We ran PBE on orthorhombic Ca3 F8 Zn1 in Cmmm, no. 65 ((100) biaxial strain, ε∥ = -3.6%, ε⊥ = 0) (remark: doubtful) and found that its directional harmonic mean hole mass ⟨1/mh*⟩⁻¹ is 4.027 m0.
We ran LDA on TaMnRuAl in F-43m (-1% biaxial strain in the (001) plane) and found that its ρ_calc is 11.38 g/cm^3, its mean nearest-neighbour (NN) spacing is 2.584 Å, its shortest Mn–neighbor distance in the first coordination shell is 2.584 Å, its longest Mn–X distance (X = first-shell neighbor) is 2.584 Å and its strain component in the direction normal to (001) is 0.972 %.
We ran MACE-MPA-0 (machine-learned potential) on tetragonal Nb1 O6 Sn1 Sr2 in P4/mmm, no. 123 and found that its elastic stiffness coefficient c44 is 54.70 GPa.
We ran PBE+D3(BJ) on rhombohedral Cd5 S6 Zn1 in R3, no. 146 (ε_biax = -2% in the (0001) plane) and found that its theoretical band-gap energy is 1.26 eV.
We ran TPSS on tetragonal Cd1 K1 N2 Y1 in P-4m2, no. 115 and found that its theoretical Eg^dir is 1.320 eV.
When Hf5S6Se2Te2 in Cm (+2% uniaxial strain along [100]) is calculated with PBE+D3(BJ) (remark: doubtful), the N(E) within ~0.4 eV of EF is 0.132 states/eV per atom.
We ran PBE on orthorhombic Hf1 Si2 W1 in Pmc2_1, no. 26 and found that its ρ_calc is 11.06 g/cm^3, its mean nearest-neighbour (NN) spacing is 2.546 Å, its a is 4.044 Å, its unit-cell edge length b is 4.964 Å, its lattice constant c is 6.262 Å and its mean Hf-site bond distance (CN = 7) is 2.674 Å.
We ran LDA on hcp copper in P6_3/mmc, no. 194 and found that its N(E) within ~0.2 eV of EF is 0.315 states/eV per atom and its Fermi-surface average of vF is 9.804 10⁵ m/s.
When rock-salt yttrium nitride ([110] axis strained uniaxially by -4.5%) is calculated with LDA, the volume is 13.6 Å3/atom. In the lab, unstrained YN (Fm-3m) shows a volume of 14.50 Å³/atom (diffraction).
When Sc3In2N5 in R-3m (+1.5% biaxial strain in the (0001) plane) is calculated with PBE, the strain component in the direction normal to (0001) is -0.743 %.
When hexagonal Se4 Ta1 W1 in P-6m2, no. 187 is calculated with rev-vdW-DF2, the a is 3.383 Å, the lattice constant c is 12.88 Å, the ρ_calc is 8.855 g/cm^3 and the mean nearest-neighbour (NN) spacing is 2.576 Å. In experiments on W0.50Ta0.50Se2 (alloy, CdCl2 type, R-3m), the density is 8.999 g/cm³ (powder, X-ray density).
When trigonal Al1 Ga1 In1 Sb3 in P3m1, no. 156 (ε_biax = +0.5% in the (0001) plane) is calculated with PBEsol, the volume is 31.8 Å3/atom.
When gamma-titanium aluminide in P4/mmm, no. 123 is calculated with PBE, the a is 2.825 Å, the lattice constant c is 4.065 Å, the ρ_calc is 3.830 g/cm^3 and the mean nearest-neighbour (NN) spacing is 2.825 Å. Measurements on TiAl (tetragonal P4/mmm) find a = 2.826, c = 4.074 Å (phase in multiphase Dy-doped Ti-Al alloy, XRD Rietveld refinement). Measurements on TiAl (γ, L1_0, P4/mmm) find a density of 3.837 g/cm³.
When rhombohedral chromium disulfide in R-3m, no. 166 is calculated with rev-vdW-DF2 (remark: doubtful), the ΔHf is -0.64 eV per atom.
We ran PBE on cubic sodium hexachlorotitanate in Fm-3m, no. 225 (remark: doubtful) and found that its directional harmonic mean hole mass ⟨1/mh*⟩⁻¹ is 1.297 m0.
When tetragonal Co1 Cu1 Ti2 in P4/mmm, no. 123 is calculated with PET-OMat-S (machine-learned potential), the incompressibility is 141 GPa.
We ran PBEsol on orthorhombic gallium antimonide in Immm, no. 71 and found that its ρ_calc is 6.993 g/cm^3, its mean nearest-neighbour (NN) spacing is 2.835 Å, its a is 3.165 Å, its unit-cell edge length b is 5.068 Å, its lattice constant c is 5.669 Å and its d_min(Ga–any atom) is 2.835 Å. In the lab, GaSb (sphalerite, F-43m) shows a density of 5.65 g/cm³ (X-ray density).
We ran PBE+D3(BJ) on tetragonal I5 Pb2 Rb1 in I4/mcm, no. 140 (ε_biax = +0.75% in the (110) plane) and found that its volume is 39.4 Å3/atom.
When rhombohedral Ga2 N4 Sc1 Y1 in R-3m, no. 166 is calculated with PBEsol, the ΔHf is -0.99 eV per atom.
We ran WC on L12 TiZn3 ([110] axis strained uniaxially by -1%) and found that its theoretical band-gap energy is 0.00 eV.
When tetragonal Al2 Ga8 Gd2 Os3 in P4/mbm, no. 127 is calculated with PBE+U, the net magnetic moment μ is 0.00 Bohr magnetons per atom.
We ran PBE+D3(BJ) on Hf3ZrSe5Te3 in Pm and found that its ΔHf is -1.14 eV per atom.
We ran PBEsol on cubic Ru2 Ta1 in Fd-3m, no. 227 (remark: doubtful: it includes the strain energy of another functional's geometry) and found that its ΔHf is -0.03 eV per atom.
When trigonal C2 N1 Ta3 W3 in P3, no. 143 is calculated with SevenNet-l3i5 (machine-learned potential), the volume is 13.1 Å3/atom.
We ran optB88-vdW on ZrHfN2 in P4/mmm and found that its theoretical band-gap energy is 0.00 eV.
When SrHfSi3O9 in P-6c2 is calculated with r2SCAN, the volume is 13.6 Å3/atom.
When Al2B3N4As in Cm (at 4.5 GPa) is calculated with LDA, the N(E) within ~0.2 eV of EF is 0.032 states/eV per atom.
We ran PET-OMAD-S (machine-learned potential) on tetragonal Cu2 Ni1 Zn1 in P4/mmm, no. 123 ([001] axis strained uniaxially by -1.5%) (remark: without LO-TO splitting) and found that its highest phonon wavenumber at q = 0 (without LO–TO splitting) is 261 1/cm.
We ran PBE on tetragonal La1 N2 Y1 in P4/mmm, no. 123 (remark: doubtful) and found that its N(E) within ~0.2 eV of EF is 0.101 states/eV per atom.
When a nanosheet of S1 Se1 Sn1 is calculated with PBEsol (remark: doubtful), the EA is 5.45 eV.
We ran vdW-DF on ZnTaO3 in Pm-3m and found that its wavenumber of the lowest-lying optical phonon at the Brillouin zone centre (negative if imaginary) is -98.44 1/cm.
We ran PBEsol on monoclinic Ge1 O8 Si3 in C2/m, no. 12 (ε_biax = +0.8% in the (001) plane) and found that its directional harmonic mean hole mass ⟨1/mh*⟩⁻¹ is 1.267 m0, its strain energy is 1.611 meV atom⁻¹ and its mean in-plane stress σ∥ (positive = tensile) is 4.128 GPa.